Simulation summary

Calculations on tetragonal SnPb₃S₈ (tin lead sulfide) in No. 89 with DFT (r2SCAN) yield a ρ_calc of 5.863 g/cc, a nearest-neighbor distance averaged over all atoms of 2.413 Å, a cell parameter a of 6.132 Å, a c-axis length of 7.507 Å, a mean interatomic distance between lead and its 8 nearest neighbouring atoms of 3.092 Å and a mean interatomic distance between tin and its 8 nearest neighbouring atoms of 3.051 Å. Calculations on monoclinic bismuth selenide (Bi₂Se₃) in No. 11 with DFT (r2SCAN) yield a min. optical phonon freq. at Γ (imag. as negative) of 37.27 cm-1. With DFT-LDA, we obtain for hexagonal intermetallic Ti₃Ir₂PtAl₃ in No. 189 a density of states within about 0.2 eV of the Fermi energy of 0.469 states/eV per atom. With DFT (PBEsol), we obtain for Be3Zn5S7Se in P3m1 a harmonic mean of the directional hole effective masses of 0.426 m_e, an isotropic shear modulus μ (Hill approximation) of 39.37 GPa, an aggregate Young's modulus Y (VRH) of 101.7 GPa, an elastic stiffness coefficient c11 of 132.3 GPa and an elastic stiffness coefficient c12 of 56.67 GPa. Measurements on RuSe2 (Pa-3) find a volume of 17.41 Å³/atom (diffraction). Calculations on monoclinic ruthenium diselenide (RuSe₂) in No. 12 with optB88-vdW yield a mean atomic volume of 21.4 Å3/atom. With BLYP, we obtain for MgMoAu2 in P4/mmm a mean atomic volume of 17.9 Å3/atom. Calculations on tetragonal intermetallic Fe₂PtPd in No. 123 (biaxially strained by +1.6% in the (001) plane) with SevenNet-l3i5 (machine-learned potential) (remark: without LO-TO splitting) yield a highest phonon wavenumber at q = 0 (without LO–TO splitting) of 202 cm-1. With vdW-DF-cx, we obtain for Sr3Bi2Se6 in R-3m a harmonic mean of the directional hole effective masses of 0.666 m_e. Calculations on LaIrAl5 in P4/mmm with DFT (PBEsol) yield an elastic stiffness coefficient c33 of 197.6 GPa, an elastic stiffness coefficient c44 of 67.52 GPa, a νH of 0.218, a longitudinal sound velocity vl (polycrystalline) of 5.697 km s⁻¹, a S-wave velocity of the polycrystalline material of 3.420 km s⁻¹ and a Debye temperature from elastic constants of 421.8 K. Calculations on PtGe2 in Fm-3m with hybrid DFT (HSE06) yield a density of states within about 0.2 eV of the Fermi energy of 0.341 states/eV per atom and a ⟨vF⟩ of 8.792 10⁵ m/s. With evGW@r2SCAN, we obtain for monoclinic NaAgF₂ (sodium silver fluoride) in No. 11 (uniaxial strain ε = +1% along [100]) a computed smallest valence-to-conduction band gap at the same k-point of 4.916 eV. Calculations on triclinic Ag₂BGaSSe₃ in No. 1 (biaxially strained by +2% in the (001) plane) with DFT (PBEsol) yield a strain energy per atom of 3.389 meV atom⁻¹ and a direction-averaged in-plane stress σip (positive for tension) of 1.311 GPa.